Calculated properties

Formula, Symmetry, System, lab value, Functional, Remark, Result
ScGeTaO6, P42nm, -, -, DFT (r2SCAN), -, formation enthalpy -2.9 eV/atom
monoclinic tungsten titanium chromium carbide WTi8CrC10, "C2/m, No. 12", "point defect W_{Ti}^{0} (site 2 of 4), 40-atom simulation cell", -, r2SCAN+rVV10, -, D(E) averaged from about 0.4 eV below to about 0.4 eV above EF 0.248 states/eV per atom; degree of spin polarisation around EF 2.91 %; net μ_spin per cell 4.564 Bohr magnetons; maximum site-projected spin moment 2.141 Bohr magnetons
orthorhombic sodium oxide NaO, "Immm, No. 71", -, NaO (P-62m): volume = 12.48 Å³/atom (diffraction), hybrid DFT (HSE06), -, average volume per atom 13 Å³ per atom
Cu2SiSe3, Cc, "(010) surface, 17.4 Å film", -, DFT (LDA), -, calculated minimum direct energy gap 0.619 eV
V8MoW3Ni4, I4/mmm, -, -, HSE12, "doubtful: the cells may be in different spin or electronic states, so their differences needn't come from the stated change", D(E) averaged from about 0.4 eV below to about 0.4 eV above EF 0.690 states/eV per atom
Cu2CdGeS3Te, Cm, "(010) surface, 15.8 Å film", -, DFT (r2SCAN), -, calculated minimum direct energy gap 1.082 eV
orthorhombic AgAsS, "Pnma, No. 62", -, -, HISS, -, calculated band gap 0.9 eV
monoclinic cesium aluminum telluride CsAlTe2, "C2/c, No. 15", -, -, BLYP, doubtful: it includes the strain energy of another functional's geometry, formation enthalpy -1.1 eV/atom
orthorhombic Al6S2OSe6, "Imm2, No. 44", -, -, DFT (r2SCAN), -, calculated band gap 3.4 eV
cubic antiperovskite Ca3GeO, -, "point defect Sb_{Ge}, sublattice concentration 1/8", "undoped Ca3GeO (Imma): band gap = 0.8 eV (powder, diffuse reflectance)", hybrid DFT (HSE06), -, calculated max. energy gap near EF 0.511 eV; calculated energy gap between occupied and unoccupied states 0.000 eV
β-BiNbO4, -, -, -, optPBE-vdW, doubtful: it includes the strain energy of another functional's geometry, formation enthalpy -2.4 eV/atom
orthorhombic zirconium tantalum nitride Zr3TaN2, "Cmcm, No. 63", "(010) surface, 11.0 Å thick", -, DFT (r2SCAN), -, D(E) averaged from about 0.2 eV below to about 0.2 eV above EF 0.650 states/eV per atom
monoclinic Mo6ScCo17 intermetallic, "C2, No. 5", -, -, TASK, -, D(E) averaged from about 0.4 eV below to about 0.4 eV above EF 0.921 states/eV per atom
monoclinic cobalt nickel silicide CoNi2Si6, "C2/m, No. 12", "(100) surface, 7.6 Å thick", -, DFT (LDA), doubtful: it includes the strain energy of another functional's geometry, surface energy σ 1.8 J m-2
orthorhombic Mg2Rh3In intermetallic, "Cmmm, No. 65", -, -, DFT (r2SCAN), -, lattice constant a 4.417 Å; b 13.25 Å; c-axis length 3.145 Å; mass density 8.521 g/cm³; nearest-neighbor distance averaged over all atoms 2.692 Å; separation of the closest pair of atoms 2.682 Å
tetragonal Pd4Au5 intermetallic, "I4/mmm, No. 139", "(100) surface, 8.5 Å thick", -, DFT (LDA), doubtful: it includes the strain energy of another functional's geometry, surface energy σ 2.1 J m-2